DFT results

ZnGa in I41md
functional: r²SCAN
G: 17 GPa
modulus of elasticity in tension: 48 GPa

MgGe2B12 in Imma, orthorhombic
functional: r2SCAN+rVV10
G: 118 GPa
modulus of elasticity in tension: 286 GPa

cobalt(II) sulfide in P63mc, hexagonal
functional: r²SCAN
G: 33 GPa
modulus of elasticity in tension: 86 GPa

CuGeAsSe in R3m, rhombohedral
functional: r²SCAN
G: 32 GPa
modulus of elasticity in tension: 82 GPa

CrMn4Cu2Al5Si6 in P4mm, tetragonal
functional: r²SCAN
G: 136 GPa
modulus of elasticity in tension: 327 GPa

HfTi3N5 in Cm, monoclinic
functional: r²SCAN
G: 126 GPa
modulus of elasticity in tension: 300 GPa

CaHgTi2O6 in R3, rhombohedral
functional: r²SCAN
G: 69 GPa
modulus of elasticity in tension: 180 GPa

molybdenum(VI) oxide in P-1, triclinic
functional: r²SCAN
G: 34 GPa
modulus of elasticity in tension: 77 GPa

Sn3Ge in Pmn21, orthorhombic
functional: PBEsol
G: 26 GPa
modulus of elasticity in tension: 65 GPa

Li2Ge4S9 in Imm2, orthorhombic
functional: r2SCAN+D4
G: 12 GPa
modulus of elasticity in tension: 32 GPa

fcc cobalt
functional: r²SCAN
G: 107 GPa
modulus of elasticity in tension: 276 GPa
expt.: Young's modulus 199.7 GPa (β (fcc), 298 K); Co (P63/mmc): shear modulus 76.3 GPa

Tl4Si2Te5Se in P-1, triclinic
functional: r2SCAN+rVV10
G: 8 GPa
modulus of elasticity in tension: 20 GPa

LiMgPtCd in F-43m, cubic
functional: r2SCAN+rVV10
G: 30.6 GPa
modulus of elasticity in tension: 82.5 GPa

MgGa2Te2Se2 in C2, monoclinic
functional: r2SCAN+rVV10
G: 19 GPa
modulus of elasticity in tension: 49 GPa

LiVS2 in R3m
functional: PBEsol
G: 62 GPa
modulus of elasticity in tension: 150 GPa

Rh2Te5 in P-1, triclinic
functional: r2SCAN+rVV10
G: 48 GPa
modulus of elasticity in tension: 118 GPa

CeAl in Pm-3m
functional: r²SCAN
G: 31 GPa
modulus of elasticity in tension: 79 GPa

ScIrSi in Pnma, orthorhombic
functional: r²SCAN
G: 98 GPa
modulus of elasticity in tension: 249 GPa

hafnia in P42/nmc, tetragonal
functional: PBEsol
G: 69 GPa
modulus of elasticity in tension: 185 GPa
expt.: HfO2 (P21/c): shear modulus 109.2 GPa (powder, sonic resonance at room temperature); HfO2 (monoclinic, P21/c): Young's modulus 240 GPa (298 K)

AlB2-type NbB2 in P6/mmm
functional: r²SCAN
G: 210 GPa
modulus of elasticity in tension: 510 GPa
expt.: Young's modulus 630 GPa

D022-TiGa3 in I4/mmm, tetragonal
functional: r²SCAN
G: 84 GPa
modulus of elasticity in tension: 203 GPa

TiV2B4 in Immm
functional: r²SCAN
G: 252 GPa
modulus of elasticity in tension: 580 GPa

Mg2SnN in Pbcm
functional: r²SCAN
G: 26 GPa
modulus of elasticity in tension: 70 GPa

Ruddlesden–Popper Sr3V2O7
functional: r²SCAN
G: 87 GPa
modulus of elasticity in tension: 221 GPa

NiPd3O8 in R-3m, rhombohedral
functional: r²SCAN
G: 53 GPa
modulus of elasticity in tension: 135 GPa

LiMgVO4 in Imma, orthorhombic
functional: r2SCAN+U
G: 72 GPa
modulus of elasticity in tension: 181 GPa

Fe2Pd in Cmcm
functional: r²SCAN
G: 40 GPa
modulus of elasticity in tension: 111 GPa

Sr6Ca2MgTe9 in P-3m1, trigonal
functional: r²SCAN
G: 22 GPa
modulus of elasticity in tension: 56 GPa

NiWB2O7 in P1, triclinic
functional: r2SCAN+U
G: 128 GPa
modulus of elasticity in tension: 321 GPa

Ag2NOF7 in P1, triclinic
functional: r2SCAN+rVV10
G: 7 GPa
modulus of elasticity in tension: 19 GPa

Hg2GaCl5 in P2/c
functional: r2SCAN+rVV10
G: 6 GPa
modulus of elasticity in tension: 16 GPa

CsRbMgGeTe4 in I222
functional: r2SCAN+rVV10
G: 11 GPa
modulus of elasticity in tension: 28 GPa